crystal & symmetry & case & functional & remark & result & measured \\
\hline
CdSnZn2Te4 & Ama2 & - & SevenNet-l3i5 (machine-learned potential) & - & polycrystalline shear wave velocity 1.137 km s⁻¹; elastic Debye temperature θ_D 117.3 K & - \\
Rh6 Ta7 & R3̄m, no. 166 & - & MACE-MPA-0 (machine-learned potential) & - & atomic volume 16 Å³ per atom & - \\
In3 N2 Sb1 & P31m, no. 157 & +2% uniaxial strain along [0001], other dimensions held & HSE06 hybrid DFT & - & calculated E_g 0.0 eV & - \\
Cd3 Mg1 Te4 & R3m, no. 160 & - & mBJ & - & harmonic average of the effective mass of holes over crystal directions 0.374 m_0 & - \\
Ge1 Mn1 & P6/mmm, no. 191 & - & HSEsol & - & net magnetization 1.9 μB per atom & Ge1 Mn1 (B20, P213): saturation moment per atom 0.95 μB (in a saturating field, 5 K, approximate; field-induced technical saturation above about 13 T, helimagnet, magnetization curves) \\
B4 Hg1 O7 & Cmcm, no. 63 & - & MS1 & - & conduction-band effective mass 0.78 m_0 & - \\
Ba1 F6 Sn1 & Fm3̄m, no. 225 & +0.8% biaxial strain in the (111) plane & DFT-LDA & - & conduction-band effective mass 0.72 m_0 & - \\
Co3 Si1 & P6₃/mmc, no. 194 & +3% uniaxial strain along [1-100] & r2SCAN+rVV10 & - & atomic volume 10 Å³ per atom & - \\
Fe1 Pd4 Zn1 & P4/mmm, no. 123 & - & r2SCAN meta-GGA & not the ground state & density of states within about 0.4 eV of the Fermi energy 0.522 states/eV per atom; maximum site-projected spin moment 3.386 μB & - \\
Ga4Al3As7 & R3 & at 4 GPa & B3LYP & doubtful: the result may owe much to the strain of another method's geometry & calculated E_g 2.6 eV & - \\
Cr1 O6 Rb1 Te1 & P312, no. 149 & at 5 GPa & r2SCAN+SOC & - & maximum site-projected spin moment 1.134 μB; largest single-atom μ_orb (magnitude) 0.005 μB & - \\
Co3 Fe1 Mn1 Ni3 & Cccm, no. 66 & -2% biaxial strain in the (001) plane & DFT (PBEsol) & - & net magnetization 1.3 μB per atom & - \\
C11b Cr₂Al & - & +1.5% uniaxial strain along [001] & TM & - & atomic volume 12 Å³ per atom & - \\
YSc2InN4 & Cm & - & DFT (PBEsol) & - & B_0 187 GPa & - \\
Cd5 P1 Ru6 & Immm, no. 71 & on the lattice of Ru6In5P & HSE06 hybrid DFT & - & calculated E_g 0.0 eV & - \\
Mo1 Ta5 & Cmmm, no. 65 & - & MACE-MPA-0 (machine-learned potential) & - & wavenumber of the lowest-lying optical phonon at the Brillouin zone centre (negative if imaginary) 85.83 1/cm & - \\
Co2 La3 Ni1 Sn3 & P6̄2m, no. 189 & - & DFT (PBEsol) & - & B_0 94 GPa & - \\
VCrB4 & Pmma & on the lattice of VWB4 & rVV10+SOC & - & density of states within about 0.4 eV of the Fermi energy 0.544 states/eV per atom; maximum site-projected spin moment 1.515 μB; largest single-atom μ_orb (magnitude) 0.023 μB & - \\
C6H4F8N2O6 & P-1 & - & rVV10 & - & atomic volume 10 Å³ per atom & volume 11.69 Å³/atom (293 K, diffraction) \\
Zn2MoO4 & C2/c & +1.2% uniaxial strain along [010] & r2SCAN meta-GGA & - & a 7.857 angstrom; cell length b 11.05 angstrom; c-axis lattice parameter 4.777 angstrom; density ρ 5.154 g/cm3; average nearest-neighbor distance 1.863 angstrom; d_min(Mo–first shell) 1.774 angstrom & - \\
Co8 Mn1 W3 & P4̄m2, no. 115 & on the lattice of NbW3Co8 & HSE06 hybrid DFT & - & density of states within about 0.4 eV of the Fermi energy 0.406 states/eV per atom; spin polarization around the Fermi energy -34.25 %; maximum site-projected spin moment 4.093 μB & - \\
MnP-type NiGe & - & - & DFT-LDA & - & density of states within about 0.2 eV of the Fermi energy 0.325 states/eV per atom & - \\
N1 V2 Zr1 & Cmmm, no. 65 & - & PET-OMAD-S (machine-learned potential) & - & atomic volume 13 Å³ per atom & - \\
Au4 Rh1 Sc5 & P4/mmm, no. 123 & on the lattice of Sc5RhPd4 & PBEsol+DMFT & - & long-time d-shell moment in the paramagnet (maximum over sites) 0.045 μB; largest instantaneous d-shell magnetic moment 1.177 μB; m*/m_band 1.014 & - \\